First-principles data

Experiment gives ScAs (Fm-3m) at ambient pressure a resistivity of 219 μΩ cm (powder, 300 K, four-lead). PBEsol predicts that rocksalt ScAs (pressure: 8 GPa) has an intrinsic resistivity at 300 K of 11 uOhm cm.